Computed values

zeta phase FeZn13, +1.5% shear strain between [100] and [010] by PBEsol -> density of states within about 0.4 eV of the Fermi energy 0.296 states/eV per atom, strain energy per atom 0.654 meV per atom, shear stress 1.001 GPa
Ga3Al2InN3P3 in P31m, #157, +3% biaxial strain in the (11-20) plane by LDA -> cell volume per atom 16.2 A^3/atom
antiperovskite Mn3GaC, spins alternating (111) planes by PBEsol -> density of states within about 0.4 eV of the Fermi energy 0.859 states/eV per atom, largest on-site spin moment 1.316 Bohr magnetons, energy referenced to the solution from a ferromagnetic initial guess 12.95 meV per Mn atom [measured: Mn3GaC (Pm-3m): ordered moment = 1.8 μB (for Mn, in the antiferromagnetic state, by neutron diffraction)]
LaScAl2O6 (lanthanum scandium aluminum oxide) in P4/mmm, #123 by SevenNet-l3i5 (machine-learned potential) -> lowest optical phonon frequency at Γ (imaginary shown as negative) -248.5 cm^-1
ordered AgGa0.5Al0.5S2 in Aem2, #39 by PBEsol (remark: doubtful: the gap is so narrow that the bands may be inverted) -> electron band mass 0.13 m₀
MgCd2HgTe4 in Pm by LDA -> lowest optical phonon frequency at Γ (imaginary shown as negative) 22.03 cm^-1
Pt3Pd4NiSi8 in Pm, at 6 GPa by PBE -> density of states within about 0.4 eV of the Fermi energy 0.251 states/eV per atom
BAs in F-43m, on the lattice of BP by PBEsol (remark: without LO-TO splitting) -> ω_max(Γ) 809 cm^-1 [measured: unstrained BAs (zinc blende, F-43m): highest zone-centre phonon = 698 cm⁻¹ (single crystal, 294 K, Raman spectroscopy)]
Ga2CO in P-6m2, #187 by LDA -> density of states within about 0.2 eV of the Fermi energy 0.085 states/eV per atom
RuAgO3 (ruthenium silver oxide) in Fd-3m, #227 by r²SCAN (remark: doubtful: it includes the strain energy of another functional's geometry) -> ΔHf -0.73 eV atom⁻¹
L10 NiFe in P4/mmm, +3% biaxial strain in the (110) plane, other dimensions held by PBE -> density of states within about 0.2 eV of the Fermi energy 0.639 states/eV per atom, mean carrier speed at the Fermi energy 4.602 10⁵ m/s, electron spin polarization in an energy window around EF -42.41 %, largest on-site spin moment 2.682 Bohr magnetons [measured: unstrained Fe0.5Ni0.5 (alloy, Fm-3m): ordered moment = 2.54 μB (single crystal, for Fe, 300 K, disordered, neutron scattering)]
Li3SnC2 (lithium tin carbide) in Imm2, #44 by PBE -> cell volume per atom 17.4 A^3/atom
FeB4O7 in Cmcm, #63 by r²SCAN -> net magnetization 0.00 μB/atom
inverse spinel Mg2SnO4 in Imma, +3% shear strain between [010] and [001] by PBE -> electron band mass 0.30 m₀
WTi3Si4 (tungsten titanium silicide) in Pmm2, #25, -3% uniaxial strain along [001] by PET-MAD-S 1.6 (machine-learned potential) -> cell volume per atom 14.6 A^3/atom
YScGaN3 in P3m1 by PBEsol -> electron band mass 0.35 m₀
HfSnO4 (hafnium tin oxide) in Cmmm, #65, +0.8% biaxial strain in the (001) plane by PBE -> strain energy per atom 1.491 meV per atom, mean biaxial stress (tension positive) 2.525 GPa
GeSi2O6 in C2, #5, -0.5% biaxial strain in the (001) plane by rigid-ion Morse (force field) -> cell volume per atom 13.6 A^3/atom
ordered InTe0.125S0.125Se0.75 in Cm, #8, +1.6% biaxial strain in the (100) plane, other dimensions held by r2SCAN+D3(BJ) -> average nearest-neighbor distance 2.652 angstrom, shortest center-to-vertex distance in the In coordination polyhedron 2.566 angstrom, largest In–ligand distance in the first coordination shell 2.818 angstrom
SnSi2O6 in C2, #5, -2.4% biaxial strain in the (100) plane by HSE06@PBE -> calculated E_gap 5.20 eV
AgNiAsCl in R3m, #160 by WC (remark: doubtful: it includes the strain energy of another functional's geometry) -> ΔHf -0.14 eV atom⁻¹
ordered MoS0.5Se1.5 in P-6m2, #187 by r2SCAN+D3(BJ)-ATM -> cell volume per atom 20.1 A^3/atom
TaMoS2Se2 in P-6m2, #187 by PBE+D3(BJ) -> ΔHf -0.86 eV atom⁻¹
ordered Cd0.5Hg0.5MnS2 in P3m1, #156 by PET-OMat-S (machine-learned potential) (remark: not the ground state) -> cell volume per atom 24.4 A^3/atom
L12 FePd3 in Pm-3m by PBE -> lowest optical phonon frequency at Γ (imaginary shown as negative) 125.3 cm^-1
Al2Si2O7 in Fd-3m, #227, at 6 GPa by PBEsol -> calculated E_gap 3.78 eV
Ga6SbBi5 in Pmm2, #25 by PBEsol -> density of states within about 0.4 eV of the Fermi energy 0.097 states/eV per atom
ordered Ga0.5Al0.5Sb in P3m1, #156, +2% biaxial strain in the (11-20) plane, other dimensions held by PBEsol -> strain energy per atom 8.601 meV per atom, mean biaxial stress (tension positive) 2.317 GPa
Sr2ScNbO6 (strontium scandium niobium oxide) in I4/m, #87 by HSE06 -> calculated E_gap 4.48 eV
post-perovskite CaIrO3, +1.6% biaxial strain in the (001) plane, other dimensions held by PW91 -> density of states within about 0.2 eV of the Fermi energy 0.605 states/eV per atom
WV3O8 (tungsten vanadium oxide) in C2/m, #12 by r²SCAN -> ρ_calc 6.231 g/cm^3, average nearest-neighbor distance 1.927 angstrom, lattice parameter a 9.235 angstrom, lattice constant b 5.818 angstrom, unit cell dimension c 4.611 angstrom, lattice angle β of the conventional cell 90.94 degrees
GeSe in P6_3mc, #186 by SCAN -> calculated E_gap 0.88 eV [measured: GeSe (orthorhombic, Pnma): band gap = 1.16 eV]